We ran PBE on ordered Na0.5Li0.5NbO3 [R3] and found that its volume is 11.8 Å³/atom.
We ran BLYP on Ru [Im-3m] and found that its volume is 14.9 Å³/atom. In experiments on Ru (P63/mmc), the volume is 13.55 Å³/atom (diffraction).
We ran PBE+D3(BJ) on CuInO2 [P4mm] and found that its volume is 12.1 Å³/atom. In experiments on CuInO2 (R-3m), the volume is 13.60 Å³/atom (diffraction).
When tetragonal rutile O2Sn is calculated with PBE, the volume is 12.5 Å³/atom. In the lab, it shows a volume of 11.97 Å³/atom (diffraction).